First-principles data

- RbKS$_3$ (100) (Cmc2$_1$), film 7.4 angstroms in thickness: SCAN calculated band-gap energy 2.0 eV
- TiInO$_3$ (R3c): DFT-PBE calculated band-gap energy 0.0 eV
- Al, (110) film, ~7 Å thick, outermost Al replaced by Fe: DFT-PBEsol calculated band-gap energy 0.0 eV
- PbSnSSe (11$\bar{2}$0) (R3m), film 6.3 angstroms in thickness: rev-vdW-DF2 calculated band-gap energy 0.3 eV
- Li$_2$PdO$_2$ (010) (Immm), film 7.6 angstroms in thickness: HSE06@PBE calculated band-gap energy 2.8 eV
- HfIn (Pnma), (010) surface, 6.1 Å film: DFT-PBE calculated band-gap energy 0.0 eV
- Ge$_3$Sn (C2/m): DFT-r2SCAN calculated band-gap energy 0.0 eV
- HfO$_2$ (100) (P4$_2$/nmc), film 7.1 angstroms in thickness: HSE06@PBE calculated band-gap energy 5.6 eV; vs experimental value: bulk HfO2 (P21/c): band gap = 5.9 eV